Computed values

compound & symmetry & system & experiment & functional & remark & theoretical VBM–CBM gap [eV] \\
\hline
Ba2PCl & R-3m & +4.5% uniaxial strain along [1-100], other dimensions held & - & DFT (PBE) & - & 1.03 \\
CuLi$_2$NaSe$_4$Ti & #111 & -3% (001) biaxial strain, out-of-plane dimension fixed & - & HSE06 hybrid DFT & - & 2.61 \\
silver plumbite & #15 & - & - & DFT (PBEsol) & - & 1.16 \\
Al$_8$GaInP$_{10}$ & #8 & - & - & PBE+D3(BJ) & - & 1.56 \\
zinc germanium nitride & #166 & - & ZnGeN2 (Pna21): band gap = 3.2 eV (powder, diffuse reflectance at room temperature) & PBE0@PBE & - & 2.41 \\
MgS$_6$Se$_2$Zn$_7$ & #156 & - & - & HSE06 hybrid DFT & - & 2.76 \\
S$_7$SeZn$_8$ & #156 & - & - & DFT (PBEsol) & - & 1.57 \\
AlN & - & sheet & - & SCAN & - & 3.43 \\
Ge2SbAsTe5 & P3m1 & -0.75% biaxial strain in the (0001) plane & - & HSE06@PBE & doubtful: the step to a band edge, which was taken from another method's bands, may not hold here & 0.31 \\
SSeSn & #7 & - & SSeSn (alloy, P-3m1): band gap = 1.59 eV (nanostructure, diffuse reflectance) & HSE06 hybrid DFT & - & 2.40 \\
HfO$_6$Pb$_2$Ti & #87 & -0.75% equibiaxial strain in (001) & - & mBJ & - & 2.94 \\
CGe$_2$O$_6$ & #21 & - & - & HSE06@PBE & - & 5.16 \\